Computed values

Crystal, Symmetry, Case, Functional, Remark, Result, observed
3R-MoS2, -, +0.8% uniaxial strain along [11-20], LDA, -, hole effective mass (harmonic mean over directions) 0.621 m₀; E_strain 0.765 meV per atom; axial stress under uniaxial loading (tensile positive) 1.797 GPa, "unstrained MoS2 (2H, P63/mmc): hole mass 0.8 m_e (in the basal plane, 20 K, ARPES)"
NaLaTi2O6, P4/mmm, -, rVV10+U, doubtful, hole effective mass (harmonic mean over directions) 1.256 m₀, -